Simulation summary

Crystal; Space group; Case; Functional; Remark; Result; measured
L12 PdAu₃; Pm-3m, cubic; ε_[001] = +3%, uniaxial; GGA-PBEsol; -; computed VBM–CBM gap 0.00 eV; -
HfVO₄; Pc, monoclinic; (001) plane strained biaxially by -3%, remaining dimensions unchanged; r²SCAN; -; "largest atomic spin magnetic moment 0.995 μB; E_strain 34.48 meV/atom; mean in-plane normal stress in the tension-positive convention -17.89 GPa"; -
CrBr2; C2/m; at 3 GPa; GGA-PBE; not the ground state; largest atomic spin magnetic moment 3.674 μB; -
Mn₂SeTe; P-4m2, tetragonal; -; r²SCAN; not the ground state; total magnetic moment per atom 2.50 μB per atom; -
LaYAl₂O₆; I-42m, tetragonal; biaxial ε∥ = -2.4%, (001) plane; GGA-PBEsol; -; out-of-plane strain normal to (001) 1.876 %; -
ZrNbSiGe; Pmmm, orthorhombic; -; GGA-PBEsol; -; formation energy per atom -0.47 eV atom⁻¹; -
rutile GeO₂; P4₂/mnm, tetragonal; ε_[001] = -0.75%, uniaxial; GGA-PBEsol; without LO-TO splitting; highest phonon wavenumber at q = 0 (without LO–TO splitting) 819 1/cm; unstrained GeO2 (rutile-type, P42/mnm): highest zone-centre phonon = 873 cm⁻¹ (300 K, micro-Raman spectroscopy)
MnGe₄Se₂Te₃; I4mm, tetragonal; ε_[001] = +1%, uniaxial; GGA-PBE; doubtful; "near-Fermi-level density of states (DOS, window half-width ≈ 0.2 eV) 0.080 states/eV per atom; degree of spin polarisation around EF 22.89 %; largest atomic spin magnetic moment 4.241 μB; E_strain 0.501 meV/atom"; -